Simulation summary

[r2SCAN] AgSn2Se3 (Immm), biaxially strained by -2% in the (001) plane: volume = 24 Å³ per atom
[HSE06] CdMg7S6Se2 (P3m1): volume = 24 Å³ per atom
[PET-OMat-S (machine-learned potential)] WCo7 (Fm-3m): volume = 11 Å³ per atom
[PET-OMat-S+D3(BJ) (machine-learned potential)] YHfNO2 (I2_12_12_1), at a pressure of 10 GPa: volume = 12 Å³ per atom
[PBEsol] Pb2GeS3 (Amm2): volume = 23 Å³ per atom
[PBEsol] Li2PbSnS2Se2 (P2), biaxially strained by +1.5% in the (001) plane: volume = 24 Å³ per atom
[PET-OMat-S (machine-learned potential)] HfCoNi4 (F-43m): volume = 12 Å³ per atom
[r2SCAN] La3AsS3 (P2_1/m): volume = 29 Å³ per atom
[PBEsol] Ca2CuF8 (C2/m), +2% biaxial strain in the (010) plane: volume = 13 Å³ per atom
[r²SCAN+D3(BJ)-ATM] VGe2 (P6_222): volume = 14 Å³ per atom
[PBEsol] CsRbRhCl4Br2 (I-4m2): volume = 29 Å³ per atom
[r²SCAN+D3(BJ)] PtSeS (P2/m), P2/m ordering, 58% unlike pairs: volume = 20 Å³ per atom
[r2SCAN] Cu6S5Se (C222): volume = 18 Å³ per atom
[rVV10] C2H12B2N2 (P2_1/c), at a pressure of 2 GPa: volume = 7 Å³ per atom [measured: C2H12B2N2 (P21/c) at ambient pressure: volume = 7.55 Å³/atom (100 K, diffraction)]
[r2SCAN] RhSbS (Pmn21): volume = 19 Å³ per atom
[PET-MAD-S 1.6 (machine-learned potential)] Ba2Cu4Sn3Bi (P-4m2): volume = 24 Å³ per atom
[HSE06] Cr3As2O8 (P-1) (remark: not the ground state): volume = 13 Å³ per atom
[optPBE-vdW] ordered In0.5Al0.5Se (P4/mmm): volume = 24 Å³ per atom
[MACE-MPA-0 (machine-learned potential)] Zn2VSe4 (I-4): volume = 25 Å³ per atom
[rVV10] Zr3Rh2Ga4 (P-6), at a pressure of 8 GPa: volume = 17 Å³ per atom
[MACE-MPA-0 (machine-learned potential)] HfCo4Ge6 (I-42m): volume = 15 Å³ per atom
[LDA] Ti2VSi3 (Amm2), biaxially strained by +0.5% in the (010) plane: volume = 13 Å³ per atom
[SCAN+rVV10] cubic perovskite BaNbO3 (Pm-3m), +0.5% biaxial strain in the (111) plane: volume = 14 Å³ per atom [measured: unstrained BaNbO3 (Pm-3m): volume = 13.18 Å³/atom (diffraction)]
[r²SCAN+D3(BJ)] VW3Se8 (Pmm2): volume = 20 Å³ per atom
[LDA] VSnS2Se2 (Pm): volume = 20 Å³ per atom
[PBEsol] PdPtGe (P6_3mc), biaxially strained by +1.2% in the (0001) plane: volume = 16 Å³ per atom
[r2SCAN] Ga2STe2 (Imm2): volume = 29 Å³ per atom
[PBEsol] MnN (I4/mmm), biaxially strained by -1% in the (100) plane: volume = 8 Å³ per atom
[MACE-MPA-0 (machine-learned potential)] Mn2PtIn (F-43m): volume = 16 Å³ per atom
[PET-MAD-S 1.6 (machine-learned potential)] hexagonal CrSi2: volume = 12 Å³ per atom [measured: volume = 12.02 Å³/atom (diffraction)]
[r²SCAN+D3(BJ)] C20H17N3O3 (P1), at a pressure of 1 GPa: volume = 9 Å³ per atom [measured: C20H17N3O3 (P1) at ambient pressure: volume = 10.45 Å³/atom (293 K, diffraction)]
[PBEsol] TiFe5Co3 (Imm2) (remark: doubtful): volume = 11 Å³ per atom